Calculated properties

tetragonal ordered Cd0.5Zn0.5Te in P-4m2, -1.6% uniaxial strain along [001] by PBEsol+D3(BJ) → electron band mass 0.08 m_0
paraelectric LiNbO3, +3% uniaxial strain along [1-100] by SCAN (remark: doubtful) → electron band mass 0.63 m_0
BiScAl2O6 in I-42m by PBE → electron band mass 0.30 m_0
monoclinic Ge1 N8 Si2 Sn3 in C2, +1.5% biaxial strain in the (001) plane by PBE → electron band mass 0.21 m_0
orthorhombic ordered Sn0.5Si0.5O2 in Cmmm by PBE → electron band mass 0.26 m_0
trigonal La1 N3 Y2 in P-3m1 by MS2 → electron band mass 0.16 m_0
TiPtS4 in P2/m by PBE (remark: doubtful: the gap is so narrow that the bands may be inverted) → electron band mass 0.41 m_0
rhombohedral Ge2 Mg1 O6 Zn1 in R3 by LDA → electron band mass 0.29 m_0
monoclinic ordered Ta0.75Nb0.25N in C2, +2.25% shear strain between [010] and [100] by rev-vdW-DF2 (remark: doubtful) → electron band mass 0.57 m_0
orthorhombic Hf2 O6 Pb1 Sr1 in Pmm2 by PBE → electron band mass 1.10 m_0
rhombohedral Al1 In1 O3 in R32 by r²SCAN → electron band mass 0.29 m_0
Cd1 P2 S6 Zn1, 2D sheet, +2% biaxial strain in its plane by PBE → electron band mass 0.25 m_0
monoclinic Al1 Cu2 Ga1 O4 in P2/m by mBJ → electron band mass 0.65 m_0
orthorhombic O6 Pb2 Ti1 Zr1 in Pmm2, +4.5% biaxial strain in the (001) plane by PBEsol (remark: doubtful: the cells may differ in a second way, such as a distortion that only some of them made, so their differences needn't come from the stated change) → electron band mass 1.23 m_0
hexagonal Mo1 Se2 Te2 W1 in P-6m2, +2.4% biaxial strain in the (0001) plane, other dimensions held by r2SCAN+rVV10 (remark: doubtful: the gap is so narrow that the bands may be inverted) → electron band mass 0.63 m_0
rhombohedral Ga1 In1 O6 Zn3 in R3m by PBEsol → electron band mass 0.18 m_0 [experiment: Ga1 In1 O6 Zn3 (R-3m): electron mass 0.2 m_e (Seebeck coefficient against carrier density)]